Computed values

Task: estimate the PET-OMAD-S (machine-learned potential) result for Ga2AlP2As [I-4m2, #119] (remark: without LO-TO splitting).
Answer: top optical phonon 427 cm-1

Q: What does HSEsol give for Zr3Si3N8 [P-6, #174]?
A: The computed band gap is 3.22 eV.

Q: What does rSCAN give for Heusler AlZr2Ti (remark: not the ground state)?
A: The computed band gap is 0.00 eV.

In experiments on PtFe (P4/mmm), the volume is 13.70 Å³/atom (diffraction).
Task: estimate the PET-OMat-S (machine-learned potential) result for PtFe [Pm-3m, #221] (remark: not the ground state).
Answer: volume 14.2 Å³/atom